With r2SCAN shifted to the HSE06 gap, we obtain for RbPu4O12 [C2/m] a n (λ = 589 nm, E nearly ⊥ ab) of 1.96, a RI at 589 nm (along b) of 1.94 and an index of refraction at 589 nm along a principal axis tilted 3° from a of 2.87. Calculations on La2CuGa [No. 225] with r²SCAN yield a formation energy per atom of -0.36 eV/atom. With r²SCAN, we obtain for Hf2Ti3Sb2 [C2/m] a logarithmic volume derivative of the magnetic moment of 3.40 and a bulk modulus −V(∂P/∂V) of 107 GPa. Calculations on In2Sn5Bi2 [C2/m] with r2SCAN+rVV10 yield an unscreened intraband plasma energy of 6.63 eV, a minimum unscreened ħω_p over polarizations of 5.39 eV, a first (lowest) plasmon energy of 13.29 eV, a quasi-static Q_LSPR (−ε1/ε2) at 633 nm of 0.97, a solar absorptivity of the opaque material of 17 % and a T_vis of a 10 nm film of 10 %. Calculations on Ca2MgAu4Zn3 [No. 115] with r²SCAN yield a DOS at the Fermi level (SOC included) of 0.37 per eV per atom. With r²SCAN, we obtain for beta-TeO3 an Eg (r2SCAN, no SOC) of 1.96 eV. Measurements on it find a band gap of 3.25 eV (VF3-type rhombohedral (phase I, beta-TeO3), powder). Calculations on Nb2AuC [R-3m] with r²SCAN yield a worst-axis ρ0λ of 17.4 ×10⁻¹⁶ Ω m². Calculations on C5H3Ag2N2O5V [No. 2] with r2SCAN+rVV10 yield an electron effective mass along a of 3.2 m_0.